Computed values

compound; symmetry; system; method; volume [Å³/atom]; lab value
TaVPt6; No. 65; +2.4% biaxial strain in the (001) plane; PBEsol; 15.4; -
InGa2AlP4; No. 12; -; r2SCAN; 17.8; -
PbSi7C2Ge6; No. 44; -; SG4; 18.1; -
TlInS; No. 63; -1.6% biaxial strain in the (001) plane; PET-OMAD-S (machine-learned potential); 25.9; -
MgCd2ZnSO3; No. 6; -; HSE06; 15.8; -
Sb2Se; No. 129; -; rVV10; 29.5; -
W2TiAl; No. 131; -; PET-OMAD-S (machine-learned potential); 15.3; -
cubic perovskite BaMoO3; -; -; HSE12s+SOC; 12.8; -
MgLaNi2Ga2; No. 12; -; r²SCAN+rVV10; 17.8; -
MgBi4O8; No. 2; -; r2SCAN; 15.2; -
indium monotelluride; No. 12; -; rVV10; 36.5; InTe (Fm-3m): volume 29.22 Å³/atom (diffraction)
BaLaAgS3; No. 63; -3% uniaxial strain along [001]; vdW-DF-C09; 24.9; -